Computed values

trinickel boride (space group Pnma) (pressure: 12 GPa) was studied in PET-OMat-S (machine-learned potential), where its V/N equals 9.0 Å³ per atom. Experiment gives Ni3B (Pnma) at ambient pressure a volume of 9.48 Å³/atom (293 K, diffraction).

Within PBEsol, GeSi11 (space group C222) is found to have a density of states within about 0.4 eV of the Fermi energy of 0.357 states/eV per atom.

Within rev-vdW-DF2, a sheet of Sn2SeS (on the lattice of Ge2SeS) is found to have an electron affinity χ of 3.39 eV.

Within PBE, zinc germanium nitride (space group P6̄m2) is found to have a density of states within about 0.2 eV of the Fermi energy of 0.383 states/eV per atom and a mean magnitude of the group velocity on the Fermi surface of 3.428 10⁵ m/s.

Within PBE, kesterite copper zinc tin sulfide (+0.8% strain applied along the [001] axis) (remark: doubtful: the gap is so narrow that the bands may be crossed or inverted) is found to have a calculated VBM–CBM gap of 0.09 eV.

ordered Nb₀.₅Ta₀.₅Al₅ (space group P312) was studied in PBEsol (remark: doubtful), where its density of states within about 0.4 eV of the Fermi energy equals 0.486 states/eV per atom.

Within PBE, ordered Sc₀.₅Al₀.₅N (space group P3m1) is found to have a ⟨ε∞⟩ of 5.848.

Within LDA, MnTiAsSb (space group P3m1) is found to have a net spin moment of 0.87 μB/atom.

Within PBEsol, ordered In₀.₈Al₀.₂P₀.₄Sb₀.₆ (space group Imm2) (ε_biax = -1% in the (001) plane) is found to have a ΔE vs. the undeformed cell of 1.367 meV/atom and an average in-plane stress (tensile positive) of -0.741 GPa.

Within SevenNet-0 (machine-learned potential), Li6CdCl8 (space group Fm-3m) is found to have a lowest zone-center optical phonon frequency (negative if imaginary) of 76.87 1/cm.

Within r²SCAN+rVV10, AuSbPCl (space group P3m1) (remark: doubtful) is found to have a density of states within about 0.2 eV of the Fermi energy of 0.337 states/eV per atom.

Within PET-OMat-S (machine-learned potential), ordered Cd₀.₈₇₅Zn₀.₁₂₅Se (space group P3m1) is found to have an E_f of -0.62 eV per atom.

Within GLLB-SC, a 2D sheet of ZrSSe (biaxial in-plane strain ε = -1.5%) is found to have an electron band mass of 0.45 m0.

WNbIr2Co4 (space group Amm2) was studied in r2SCAN (remark: doubtful), where its net spin moment equals 0.35 μB/atom.

Within PBE, A-type lanthana (remark: doubtful: it includes the strain energy of another functional's geometry) is found to have an E_f of -3.38 eV per atom. Measurements on it find a formation enthalpy of -428.7 kcal/mol (hexagonal, 298.15 K).

Within PBEsol, Li₃Fe₃TeO₈ (space group R3̄m) (+1.6% [0001] uniaxial strain, lateral dimensions fixed) is found to have a net spin moment of 0.87 μB/atom.

Within MACE-MPA-0 (machine-learned potential), MnCoPd₃Pt₃ (space group Pmm2) ([010], [100] shear strain component = +6.75%) is found to have a ΔE vs. the undeformed cell of 22.65 meV/atom and a tangential stress of 7.191 GPa.

Within EAM (force field), bcc tungsten (ε_biax = -1.5% in the (001) plane) is found to have a ΔE vs. the undeformed cell of 12.73 meV/atom and an average in-plane stress (tensile positive) of -8.617 GPa.

Within PBEsol, ScBAs₂ (space group P3m1) is found to have a volumetric mass density of 4.782 g cm⁻³, an average nearest-neighbour interatomic distance of 2.211 angstrom, an a of 3.309 angstrom, a c-axis lattice parameter of 7.528 angstrom and a mean first-shell distance ⟨R⟩ for the As site of 2.050 angstrom.

BaFe₂HfO₆ (space group R3) (ε_biax = +2% in the (101̄0) plane) was studied in PBE (remark: doubtful), where its electron band mass equals 8.12 m0.

Hf₂Zr₃CN₄ (space group I4mm) (+2% strain applied along the [110] axis) was studied in PET-OMat-S (machine-learned potential), where its ΔE vs. the undeformed cell equals 6.218 meV/atom and its axial stress under uniaxial loading (tensile positive) equals 7.958 GPa.

Within PBE, In₃Ga₄As₇ (space group R3m) (at the lattice parameters of In₃Ga₄P₇) is found to have a calculated lowest direct bandgap of 0.277 eV.

Within PET-OMat-S+D3(BJ) (machine-learned potential), In₂GaAs₃ (space group Cmc2₁) is found to have a V/N of 26.6 Å³ per atom.

Within r2SCAN, rock-salt BaSe (space group Fm-3m) is found to have a V/N of 36.9 Å³ per atom. In experiments on it, the volume is 35.94 Å³/atom (diffraction).